fcc Cu (+1% biaxial strain in the (001) plane) was studied in PBE (remark: doubtful: the differences between the cells may be largely numerical noise or rounding), where its DOS within ~0.2 eV of E$_F$ equals 0.306 states/eV per atom.
Within SevenNet-0 (machine-learned potential), aluminum niobium oxide (AlNbO$_4$) (space group P2$_1$/c) is found to have a softest optical mode frequency at q = 0 (negative if unstable) of -199.0 cm⁻¹.
lead zirconium tin oxide (Pb$_2$ZrSnO$_6$) (space group Amm2) (at 3 GPa) was studied in PBEsol, where its cell volume per atom equals 13.8 Å3/atom.
Within PBEsol, GeO$_6$Si$_2$ (space group C2) (+1% uniaxial strain along [001]) is found to have an elastic strain energy of 0.328 meV atom⁻¹ and a uniaxial stress (tension positive) of 0.869 GPa.
Within HSE06@PBE, ordered GeS$_{0.25}$Se$_{0.5}$Te$_{0.25}$ (space group Pm) (+1% biaxial strain in the (001) plane) is found to have a theoretical band gap of 1.17 eV.
Within PBE, PtNiGe2 (space group Pmc21) (+1% uniaxial strain along [100]) is found to have a maximum distance from Pt to its first-shell neighbors of 2.930 Å and an average strain perpendicular to the loading direction of -0.330 %.
Within PBEsol, Hf2SiNb2N5 (space group Immm) is found to have a heat of formation of -1.24 eV atom⁻¹.
tin zinc oxide (Sn$_2$ZnO$_3$) (space group C2/m) was studied in r2SCAN, where its lattice parameter along the a axis equals 9.500 Å, its b equals 5.387 Å, its c equals 8.212 Å, its mass density equals 5.984 g/cm³, its mean nearest-neighbour (NN) spacing equals 2.106 Å and its ∠(a, c) of the conventional cell equals 112.1 degrees.
CCa$_3$Se (space group Pm$\bar{3}$m) was studied in PET-OMat-S (machine-learned potential), where its heat of formation equals -0.58 eV atom⁻¹.
Within PBE, ordered GeZr$_{0.5}$Ti$_{0.5}$O$_3$ (space group R3m) is found to have a heat of formation of -2.30 eV atom⁻¹.
trigonal Te (-0.5% uniaxial strain along [1-100]) was studied in PBEsol+D3(BJ), where its cell volume per atom equals 30.8 Å3/atom. In the lab, unstrained Te (P3121) shows a volume of 33.94 Å³/atom (diffraction).
CFe$_4$GeTi$_2$ (space group R$\bar{3}$m) was studied in PBEsol, where its mass density equals 7.911 g/cm³, its mean nearest-neighbour (NN) spacing equals 2.272 Å, its lattice parameter along the a axis equals 3.933 Å, its c equals 18.98 Å and its ⟨d$_{NN}$⟩ (Ge site, 14-fold coordination) equals 2.598 Å.
copper silver chloride (CuAgCl$_2$) (space group P$\bar{4}$m2) was studied in PBE+D4, where its cell volume per atom equals 22.3 Å3/atom.
Within PBEsol, CNNbTi (space group P4/mmm) is found to have a lattice parameter along the a axis of 3.076 Å, a c of 4.327 Å, a mass density of 6.768 g/cm³ and a mean nearest-neighbour (NN) spacing of 2.163 Å.
EuPbSeTe (space group R3m) (+1.5% biaxial strain in the (0001) plane) was studied in SevenNet-0 (machine-learned potential), where its cell volume per atom equals 33.3 Å3/atom.
Within PBEsol, lanthanum zinc indium arsenide (LaZn$_2$InAs) (space group P4/nmm) is found to have a heat of formation of -0.46 eV atom⁻¹.
Within LDA, lanthanum sodium oxide (LaNaO$_2$) (space group R$\bar{3}$m) is found to have a theoretical E$_g$^dir of 2.019 eV.
cubic PbHfO3 (space group Pm-3m) was studied in PBE+U, where its theoretical E$_g$^dir equals 2.455 eV. Measurements on PbHfO3 (perovskite, Pbam) find a band gap of 3.4 eV (optical measurement).
MnFe$_3$ intermetallic (space group P4/mmm) was studied in r2SCAN, where its DOS within ~0.2 eV of E$_F$ equals 0.607 states/eV per atom, its mean Fermi speed equals 3.130 10⁵ m/s, its electron spin polarization in an energy window around E$_F$ equals 29.29 % and its maximum site-projected spin moment equals 2.570 μB.
Within PBEsol, LaBiSc2O6 (space group I-42m) (remark: doubtful) is found to have a directionally averaged hole effective mass (harmonic mean) of 1.232 m0.
cadmium copper oxide (CdCuO$_2$) (space group P4/mmm) was studied in PBE+D3(BJ), where its heat of formation equals -0.71 eV atom⁻¹.
niobium tungsten sulfide (NbWS$_4$) (space group P2$_1$/c) (at 5 GPa) was studied in PBEsol, where its cell volume per atom equals 16.9 Å3/atom.
Within PBE, Sc3Ga2N5 (space group R-3m) is found to have an effective mass of electrons of 0.32 m0.
Within LDA, diamond-cubic Ge is found to have a compression modulus of 73 GPa. As measured, it has a bulk modulus of 77.8 GPa (diamond, single crystal, from stiffness constants).